HgHf2Ti [P4/mmm], on the lattice of MgHf2Ti / PET-MAD-S 1.6 (machine-learned potential) (remark: without LO-TO splitting) / top optical phonon: 194 cm-1
hexagonal nitrogen (N) [#194], under uniaxial strain of +1.5% in the [112̄0] direction / HSE06+D3 / calculated smallest direct gap: 9.319 eV / energy relative to the unstrained cell: -0.078 meV/atom / uniaxial stress, positive in tension: 0.070 GPa; vs experiment: N2 (Pa-3): optical gap = 8.5 eV (film, 6 K, VUV absorption)
rhombohedral AuInGe₂O₆ [#146] / r2SCAN meta-GGA / density: 8.582 g/cm³ / mean distance to the nearest neighbour: 1.953 Å / lattice constant a: 5.265 Å / lattice constant c: 13.37 Å / mean distance from the Au site to its 3 nearest neighbours: 2.260 Å
tetragonal In₂Al₂P₃As [#115], uniaxial [110] strain of +3%, laterally clamped / PET-MAD-S 1.6 (machine-learned potential) (remark: without LO-TO splitting) / top optical phonon: 409 cm-1